First-principles data

Compound, Space group, Functional, Mean atomic volume [Å³ per atom], experimental value
ReO3-type CaZrF₆, -, vdW-DF-cx, 19.6, -
KRbGa₂F₆, P1, vdW-DF2, 19.2, -
BaMg₂S₃, P-3m1, LDA, 21.0, -
CuAl2-type Ta₂Ni, -, r²SCAN, 15.5, volume = 15.55 Å³/atom (diffraction)
BaPdSn, P63/mmc, HSE, 30.7, -
Ir₇Al, Fm-3m, GGA-PBEsol, 14.0, -
K2YO6I, Fm-3m, SCAN+rVV10, 13.8, -
Pb₂CdSnSe₄, R-3m, BEEF-vdW, 28.6, -